Computed values

## Cs2Ag2ZrSe4 (No. 21)
HSEsol results
V/N: 31.0 A^3/atom

## LaCoO3 (Pnma)
r2SCAN+U results
V/N: 11.5 A^3/atom
measured: LaCoO3 (Pm-3m): volume = 11.15 Å³/atom (diffraction)

## LuNiPb (No. 189)
r2SCAN results
V/N: 19.8 A^3/atom

## Fe2In3Ga3S12 (P63)
r2SCAN results
V/N: 22.2 A^3/atom

## LiBaTaSe4 (No. 82)
r2SCANh results
V/N: 30.7 A^3/atom

## HfB (No. 55)
PBE results
V/N: 13.2 A^3/atom

## K2MnVF6 (No. 225)
PBE results
V/N: 14.8 A^3/atom

## Mn2FeMoO6 (P1)
r2SCAN+U results
V/N: 11.2 A^3/atom

## RbAg2F7 (No. 62)
r2SCAN results
V/N: 16.8 A^3/atom

## MnTaBr6 (No. 162)
r2SCAN+U results
V/N: 32.1 A^3/atom

## Ba2AcBiO6 (No. 225)
r2SCANh results
V/N: 17.9 A^3/atom

## PdPtAu2Zn4 (No. 123)
PBE results
V/N: 15.3 A^3/atom